Simulation summary

According to HSE12, SrAg2SiTe3Se (space group No. 1) has a theoretical energy band gap of 0.71 eV.
At the DFT-LDA level, GeSbF5 (space group No. 1) shows a theoretical energy band gap of 4.21 eV.
According to DFT (PBEsol), URhAl (space group P-62m) (+0.75% uniaxial strain along [0001]) has a theoretical energy band gap of 0.00 eV. Experiment gives unstrained URhAl (P-62m) a band gap of 0 eV (a metal, no gap).
At the DFT (PBEsol) level, V4Cr (space group No. 166) (-3% strain along the [0001] axis, no transverse cell relaxation) shows a theoretical energy band gap of 0.00 eV.
According to RS-DDH, C6H4F4Br2Bi2 (space group No. 2) has a theoretical energy band gap of 2.27 eV.
According to DFT (PBEsol), BaGa2Al2O7 (space group R32) has a theoretical energy band gap of 2.73 eV.
According to r2SCAN meta-GGA, ordered NbAs0.5P0.5 (space group No. 8) (+3% strain along the [001] axis, no transverse cell relaxation) has a theoretical energy band gap of 0.00 eV.
At the DFT (PBEsol) level, Zn4Be3S6Se (space group No. 160) shows a theoretical energy band gap of 2.65 eV.
At the r2SCAN+rVV10 level, C12H20CoN2O12 (space group No. 12) (at a pressure of 1 GPa) shows a theoretical energy band gap of 0.94 eV.
According to LAK, SrIn2SnO6 (space group No. 148) (biaxially strained by -0.5% in the (0001) plane) has a theoretical energy band gap of 3.05 eV.
At the HSE06 hybrid DFT level, ilmenite-type ZnSiO3 (+3.6% strain along the [0001] axis, no transverse cell relaxation) shows a theoretical energy band gap of 5.38 eV.
According to TASK, C4H5BrN2O (space group P-1) has a theoretical energy band gap of 4.63 eV.
According to evGW@r2SCAN, C2H6Zn (space group No. 14) (at a pressure of 4 GPa) has a theoretical energy band gap of 6.67 eV.
According to vdW-DF-cx, ordered In0.5Ga0.5P (space group No. 156) (biaxially strained by -0.75% in the (0001) plane) has a theoretical energy band gap of 0.71 eV. In the lab, unstrained In0.5Ga0.5P (alloy, F-43m) shows a band gap of 1.85 eV (direct).
At the HSE06 hybrid DFT level, Cu7Cd (space group No. 225) (at a pressure of 20 GPa) shows a theoretical energy band gap of 0.00 eV.
At the HSE06 hybrid DFT level, L21 MnCo2Sn shows a theoretical energy band gap of 0.00 eV.
According to DFT-LDA, monoclinic Ga2S3 (space group No. 9) ([001], [010] shear strain component = +3.38%) has a theoretical energy band gap of 1.72 eV. Experimentally, unstrained Ga2S3 (Cc) has a band gap of 3.2 eV.
According to HISS, BeSe (space group No. 194) (at a pressure of 8 GPa) has a theoretical energy band gap of 1.25 eV. In the lab, BeSe (F-43m) at ambient pressure shows a band gap of 4.2 eV.
According to PBE0, Mg2Al2Se5 (space group P-3m1) (+4.5% shear strain between [1-100] and [0001]) has a theoretical energy band gap of 2.87 eV.
According to r2SCAN meta-GGA, chalcostibite CuSbS2 (ε_[010] = -1.2%, uniaxial) has a theoretical energy band gap of 1.01 eV. Experiment gives unstrained CuSbS2 (Pnma) a band gap of 1.5 eV.
At the DFT-LDA level, ordered GaTe0.5S0.5 (space group No. 160) shows a theoretical energy band gap of 0.64 eV.
According to MVS, Au2LiSb (space group P4/mmm) has a theoretical energy band gap of 0.00 eV.
According to rVV10, C6H7NO3 (space group P21/m) has a theoretical energy band gap of 3.05 eV.
At the B3LYP level, PdS6Br2 (space group No. 2) shows a theoretical energy band gap of 2.40 eV.